MoCl6 (molybdenum chloride) (No. 162), at p = 0.5 GPa by HSE06+D3 (remark: without LO-TO splitting) -> highest zone-center phonon 403 cm-1
AgAlO2 (P63/mmc) by DFT-PBEsol (remark: without LO-TO splitting) -> highest zone-center phonon 782 cm-1 [expt.: AgAlO2 (3-layer polytype, R-3m): highest zone-centre phonon = 711 cm⁻¹ (powder, Raman)]